rock-salt AgBr: theory against experiment

Thermal expansion at 300 K. Calculations give 29.89 10⁻⁶/K with r2SCAN meta-GGA, 22.59 10⁻⁶/K with DFT-LDA, 27.19 10⁻⁶/K with PET-OMAD-S (machine-learned potential) and 28.16 10⁻⁶/K with DFT (PBEsol). Measurements give 33.8 10⁻⁶/K (cubic), 35 10⁻⁶/K (NaCl type), 34.1 10⁻⁶/K (295 K, compiled room-temperature measurements) and 34.8 10⁻⁶/K.

Young's modulus. Calculations give 34.8 GPa with DFT-LDA, 30 GPa with r2SCAN+rVV10, 28.2 GPa with r2SCAN meta-GGA, 28.4 GPa with rVV10, 24.1 GPa with vdW-DF2, 29.6 GPa with DFT (PBEsol), 24.04 GPa with DFT (PBE), 28.3 GPa with LAK, 26.4 GPa with PBE0, 25.7 GPa with HSE06 hybrid DFT, 21.48 GPa with optB88-vdW, 28.2 GPa with vdW-DF-cx, 30 GPa with SCAN and 28.9 GPa with vdW-DF3-opt2. Experiment gives 24.7 GPa and 25.3 GPa.

Debye temperature. Calculations give 153 K with HSEsol, 135 K with MS2, 134 K with BEEF-vdW, 145.5 K with r2SCAN meta-GGA, 142 K with PBE0, 138.9 K with PET-OMat-S (machine-learned potential), 156.6 K with DFT-LDA, 140 K with HSE06 hybrid DFT, 147.6 K with DFT (PBEsol), 133 K with B3LYP, 141 K with AM05, 134.2 K with MACE-MPA-0 (machine-learned potential), 124 K with BLYP and 153.1 K with PBEsol+D3(BJ). In the lab it is 144 K and 140 K (calorimetric).